DFT results

Compound  Space group  Case  Functional  Remark  Result  expt.
MgAgAl4  C2/m  +1.6% biaxial strain in the (001) plane  vdW-DF  doubtful  ΔE vs. the undeformed cell 2.205 meV per atom  -
orthorhombic BiCoS  #31  -  DFT-HSE06  -  bulk modulus B_0 105 GPa  -
alpha-Ta2C  P-3m1  -  DFT-PBEsol  -  phonon contribution to the basal-plane electrical resistivity at 300 K 15.85 μΩ-cm; phonon resistivity ρ_ph parallel to c at T = 300 K 12.82 μΩ-cm; EPC constant λ 0.180; electron mean free path (EMFP) at 300 K 17.55 nm  resistivity = 49 μΩ cm (293 K)
L12 PdCu3  Pm-3m  at 3 GPa  EAM (force field)  -  volume per atom 12.4 Å^3/atom  PdCu3 (Pm-3m) at ambient pressure: volume = 12.56 Å³/atom (diffraction)
trigonal Al3PAsSb  #156  -  WC  -  calculated minimum direct band gap 0.648 eV  -
orthorhombic Na3HF2  #71  under uniaxial strain of +1.6% in the [001] direction, other dimensions fixed  evGW0@r²SCAN  -  calculated minimum direct band gap 9.569 eV  -
K3Ag3Bi2  R-3m  -  DFT-PBEsol  doubtful  orientationally averaged effective hole mass (harmonic average) 0.472 m_0  -
CaScSb  I4/mmm  -  DFT-PBEsol  -  bulk modulus B_0 53 GPa  -